First-principles data

Q: What does HSE06, as a correction to r2SCAN+rVV10 give for Zn$_{2}$GeTe$_{4}$ (100) (space group I$\bar{4}$2m)?
A: The HSE06 ionization potential is 5.74 eV and the EA (HSE06) is 4.67 eV.

Q: What does HSE06, as a correction to r2SCAN+rVV10 give for Ag$_{3}$InGa$_{2}$S$_{6}$ (103) (space group I$\bar{4}$)?
A: The HSE06 ionization potential is 6.37 eV and the E$_{vac}$ − E$_{CBM}$ (HSE06, most stable face) is 4.32 eV.

Task: estimate the HSE06, as a correction to r2SCAN+rVV10 result for wurtzite GaN (10$\bar{1}$0) (space group P6$_{3}$mc) (against: CdTe).
Answer: HSE06 ionization potential 6.39 eV and EA (HSE06) 3.17 eV
In the lab, it shows an electron affinity of 4.06 eV ((10-10) face, scanning tunnelling spectroscopy in vacuum). In the lab, GaN (P63mc) shows an ionisation energy of 7.5 eV (p-type; sum of electron affinity and band gap).

Task: estimate the HSE06, as a correction to r2SCAN+rVV10 result for the (001) surface of Bi2O2Se (space group I4/mmm) (against: CdTe) (remark: about 1.2 eV less on a face of like energy).
Answer: HSE06 ionization potential 5.83 eV and EA (HSE06) 4.68 eV
When Bi2O2Se (I4/mmm) is measured, the ionisation energy is 5.1 eV (n-type, valence band level).

Q: What does HSE06, as a correction to r2SCAN+rVV10 give for Cs$_{2}$Zn$_{3}$SnP$_{4}$ (120) (space group Ibam) (against: CdTe)?
A: The HSE06 ionization potential is 4.23 eV and the EA (HSE06) is 3.28 eV.

Task: estimate the HSE06, as a correction to r2SCAN+rVV10 result for the (10-10) surface of wurtzite InP (space group P63mc).
Answer: HSE06 ionization potential 5.54 eV and EA (HSE06) 4.05 eV
In experiments on InP (cubic, F-43m), the electron affinity is 4.38 eV. In experiments on InP (phase not stated), the ionisation energy is 5.69 eV (photothreshold).

Task: estimate the HSE06, as a correction to r2SCAN+rVV10 result for 2H-AgCoO$_{2}$ (10$\bar{1}$0) (against: water).
Answer: HSE06 ionization potential 6.45 eV and EA (HSE06) 3.69 eV

Q: What does HSE06, as a correction to r2SCAN+rVV10 give for PbZnF$_{6}$ (01$\bar{1}$2) (space group R$\bar{3}$)?
A: The HSE06 ionization potential is 11.54 eV and the E$_{vac}$ − E$_{CBM}$ (HSE06, most stable face) is 7.41 eV.

Task: estimate the HSE06, as a correction to r2SCAN+rVV10 result for the (101) surface of K3Ta(O2)4 (space group I-42m) (remark: about 1.8 eV more on a face of like energy).
Answer: HSE06 ionization potential 5.37 eV and EA (HSE06) -0.16 eV

Q: What does HSE06, as a correction to r2SCAN+rVV10 give for Rb$_{4}$CdP$_{2}$ (11$\bar{2}$0) (space group R$\bar{3}$m) (atoms: as cut)?
A: The HSE06 ionization potential is 3.50 eV and the EA (HSE06) is 2.18 eV.

Task: estimate the HSE06, as a correction to r2SCAN+rVV10 result for BaSn$_{3}$O$_{4}$ (10$\bar{1}$0) (space group P$\bar{6}$2c).
Answer: HSE06 ionization potential 5.07 eV and EA (HSE06) 2.55 eV

Task: estimate the HSE06, as a correction to r2SCAN result for Ca$_{3}$Al$_{3}$N$_{5}$ (001) (space group P$\bar{1}$).
Answer: HSE06 ionization potential 5.61 eV and EA (HSE06) 1.79 eV